{"compound": "I1 Li1 O4", "space_group": "I41/a", "method": "MACE-MPA-0+D3(BJ) (machine-learned potential)", "remark": "doubtful: it relaxed to a cell whose proportions differ from the given one's by over 8%", "enthalpy of formation [eV per atom]": -0.9}
{"compound": "Ge1 Ni2 Pt6 Si3", "space_group": "Pm", "method": "DFT-PBE", "enthalpy of formation [eV per atom]": -0.5}
{"compound": "As4 Co3 Hf1 Ir3", "space_group": "Amm2", "method": "WC", "remark": "doubtful: it includes the strain energy of another functional's geometry", "enthalpy of formation [eV per atom]": -0.3}
{"compound": "As3 In4 P1", "space_group": "P-43m", "method": "PET-OMat-S+D3(BJ) (machine-learned potential)", "enthalpy of formation [eV per atom]": -0.2}
{"compound": "Ca1 F8 Mg3", "space_group": "Pm-3m", "method": "PW91", "enthalpy of formation [eV per atom]": -3.5}
{"compound": "ε-FeSi-type nickel monosilicide", "method": "DFT-PBE", "remark": "doubtful: it includes the strain energy of another functional's geometry", "enthalpy of formation [eV per atom]": -0.4, "experimental value": "NiSi (Pnma): formation enthalpy = -83.9 kJ/mol, or -0.435 eV/atom (298 K)"}
{"compound": "Co6 Fe4 Mn5 Ni1", "space_group": "Fmmm", "method": "DFT-PBE", "remark": "doubtful", "enthalpy of formation [eV per atom]": 0.0}
{"compound": "CrB-type calcium monosilicide", "method": "DFT-PBE", "enthalpy of formation [eV per atom]": -0.5, "experimental value": "formation enthalpy = -99.2 kJ/mol (give or take 0.023, at 298 K, from vapour pressures by Knudsen effusion)"}
{"compound": "Ca1 In2 Pd4 Sr3", "space_group": "P1", "method": "DFT-r2SCAN", "enthalpy of formation [eV per atom]": -0.7}
{"compound": "Co1 Ge1 Pt1 Si1", "space_group": "P4mm", "method": "PET-OMat-S (machine-learned potential)", "enthalpy of formation [eV per atom]": -0.3}
{"compound": "α-silicon nitride", "method": "SCAN", "remark": "doubtful: it includes the strain energy of another functional's geometry", "enthalpy of formation [eV per atom]": -1.3, "experimental value": "formation enthalpy = -828.9 kJ/mol (α)"}
{"compound": "Hf1 S8 Sn3", "space_group": "C2/m", "method": "PBE+D3(BJ)", "enthalpy of formation [eV per atom]": -0.8}
{"compound": "Ge1 O8 Si1 Sn1 Zr1", "space_group": "I-4", "method": "DFT-PBEsol", "enthalpy of formation [eV per atom]": -2.4}
{"compound": "spinel iron thioindate", "method": "DFT-PBEsol", "remark": "doubtful: it includes the strain energy of another functional's geometry", "enthalpy of formation [eV per atom]": -0.5}
{"compound": "Sn4SiGe3O16", "space_group": "Immm", "method": "r²SCAN+rVV10", "enthalpy of formation [eV per atom]": -2.0}
{"compound": "TaWSe4", "space_group": "Cm", "method": "PBE+D3(BJ)", "enthalpy of formation [eV per atom]": -0.7}
{"compound": "alpha-aluminum oxide", "method": "DFT-PBEsol", "enthalpy of formation [eV per atom]": -3.1, "experimental value": "formation enthalpy = -399.09 kcal/mol (corundum (α), 298 K)"}
{"compound": "As1 S3 Sb1", "space_group": "C2/m", "method": "PET-OMat-S+D3(BJ) (machine-learned potential)", "enthalpy of formation [eV per atom]": -0.3}
{"compound": "Ge2SeTe", "space_group": "P21/m", "system": "sheet, 1 layer", "method": "SevenNet-0 (machine-learned potential)", "remark": "doubtful: it includes the strain energy of another functional's geometry", "enthalpy of formation [eV per atom]": -0.1}
{"compound": "O6 Sr2 Ti1 Zr1", "space_group": "Fm-3m", "method": "DFT (LDA)", "enthalpy of formation [eV per atom]": -3.6}
{"compound": "antimony sulfide", "space_group": "Pnma", "method": "r²SCAN+D3(BJ)", "remark": "doubtful: it includes the strain energy of another functional's geometry", "enthalpy of formation [eV per atom]": -0.4, "experimental value": "formation enthalpy = -36 kcal/mol (298 K)"}
{"compound": "Cl1 Lu1 P1 Sc1", "space_group": "R3m", "method": "MACE-MPA-0 (machine-learned potential)", "remark": "doubtful: it relaxed to a cell whose proportions differ from the given one's by over 8%", "enthalpy of formation [eV per atom]": -1.5}
{"compound": "Cd1 O2 Zn1", "space_group": "Cmmm", "method": "SevenNet-l3i5 (machine-learned potential)", "enthalpy of formation [eV per atom]": -1.2}
{"compound": "As1 Ca4 In4 Sb3", "space_group": "R3m", "method": "PET-OMAD-S (machine-learned potential)", "enthalpy of formation [eV per atom]": -0.6}